DFT results

revPBE run on Pd2HfIn (Fm-3m) finished: lattice constant a = 6.639 Å [lab value: a = 6.534 Å (polycrystal, powder X-ray diffraction)]
r2SCAN+rVV10 run on GdScO3 (Pnma) finished: volume = 12.4 Å³ per atom [lab value: volume 12.47 Å³/atom (diffraction)]
DFT-r2SCAN run on orthorhombic CaCl2 (Pnnm) finished: calculated least direct gap = 6.00 eV [lab value: band gap 10.5 eV (single crystal, XPS and quantum yield)]
HSE06+D3 run on YAlO3 (Pnma) finished: volume = 9.9 Å³ per atom [lab value: YAlO3 (P63/mmc): volume 12.34 Å³/atom (diffraction)]
HSE06 with spin-orbit coupling run on Pb₂V₂O₁₁Se₂ (P1̄, #2), structure relaxed at the r²SCAN level finished: calculated least direct gap = 3.68 eV
DFT-r2SCAN run on LuPrSe₃ (Cmcm, #63) finished: volume = 26.4 Å³ per atom [lab value: volume 25.67 Å³/atom (193 K, diffraction)]
r2SCAN+D3 run on FeTe₂O₅Br (P2₁/c, #14) finished: lattice constant a = 13.400 Å, lattice constant b = 6.596 Å, lattice constant c = 14.295 Å, cell angle β = 108.22 degrees
vdW-DF2 run on CaMgSi (Pnma) finished: calculated least direct gap = 0.19 eV [lab value: band gap 0.26 eV (photoemission)]
HSEsol run on Cr₂Ba₃O₈ (R3̄m, #166) finished: calculated least direct gap = 2.07 eV
BLYP run on Pd2ZrSn (Fm-3m) finished: lattice constant a = 6.752 Å [lab value: a = 6.561 Å (cubic MnCu2Al-type full Heusler, 300 K, powder XRD)]
DFT-HSE06 run on rock-salt CaSe (Fm-3m) (remark: of the electrons alone, at long wavelengths) finished: refractive index = 2.23, birefringence = 0.000 [lab value: refractive index 2.274 (B1, at 589 nm)]
DFT-r2SCAN run on cubic double perovskite WMgBa₂O₆ finished: volume = 13.3 Å³ per atom [lab value: volume 13.32 Å³/atom (diffraction)]